Crystal, Symmetry, System, Theory, Remark, Result, lab value
Mg2Hg3Se5, Imm2, -, GGA-PBEsol, doubtful: the gap is so narrow that the bands may be inverted, hole mass (harmonic mean over directions) 0.085 m_e, -
InBr, Cmcm, at 1.5 GPa, GGA-PBEsol, -, computed smallest direct gap 1.006 eV, "InBr (Cmcm) at ambient pressure: smallest direct gap = 2.33 eV (2 K, polarised reflection)"
hexagonal Ag3 Au1, "P6_3/mmc, hexagonal", -, PBE+D3(BJ), -, formation energy -0.04 eV per atom, -
trigonal ordered SnSSe0.5Te0.5, "P3m1, trigonal", +2% biaxial strain parallel to (0001), r²SCAN+rVV10, -, density of states within about 0.2 eV of the Fermi level 0.187 states/eV per atom, -
rhombohedral Ge1 S4 Sb2, "R3m, rhombohedral", -, DFT-LDA, doubtful: it includes the strain energy of another functional's geometry, formation energy -0.35 eV per atom, -
monoclinic As1 B4 P2 Sb1, "Cm, monoclinic", -, MACE-MPA-0 (machine-learned potential), -, volume 13.9 Å³ per atom, -
monoclinic ordered Cs0.5Rb1.5Se3, "Cm, monoclinic", "-4.5% (001) biaxial strain, out-of-plane dimension fixed", GGA-PBEsol, -, "hole mass (harmonic mean over directions) 1.065 m_e; energy relative to the unstrained cell 20.48 meV/atom; mean in-plane stress, positive in tension -2.452 GPa", -
Mo3CrN4, C2/m, at 15 GPa, GGA-PBEsol, -, magnetic moment 0.00 μB per atom, -
GeSi4, R3m, -, GGA-PBEsol, -, volume 20.5 Å³ per atom, -
trigonal Cd5 S5 Se1 Zn1, "P3m1, trigonal", -, r²SCAN, -, computed smallest direct gap 1.159 eV, -
rhombohedral Ga2O3 (gallium oxide), "R-3c, rhombohedral", at the lattice parameters of Al2O3, HSE06@PBE, -, computed band gap 5.70 eV, "unstrained Ga2O3 (α, corundum, R-3c): band gap = 5.1 eV"
rhombohedral Mn2 O1 S1, "R-3m, rhombohedral", AFM stacking of FM (10-11) layers, LDA (VWN), -, magnetic moment 0.00 μB per atom, -
orthorhombic Co1 Ge3 Pd2 Ti3, "Amm2, orthorhombic", under uniaxial strain of -0.5% in the [100] direction, GGA-PBE, -, longest distance from Pd to its first shell of neighbours 3.092 Å; mean transverse strain 0.189 %, -
perovskite lutetium chromite, -, +2% biaxial strain parallel to (001), PET-OMat-S (machine-learned potential), not the ground state, "energy relative to the unstrained cell 8.848 meV/atom; mean in-plane stress, positive in tension 6.262 GPa", -
monoclinic ordered PbGeSe1.5Te0.5, "Pm, monoclinic", -, rev-vdW-DF2, -, volume 28.6 Å³ per atom, -
cubic WS3 (tungsten trisulfide), "Pm-3m, cubic", -, AM05, -, density of states within about 0.2 eV of the Fermi level 0.612 states/eV per atom; mean Fermi velocity 5.600 10⁵ m/s, -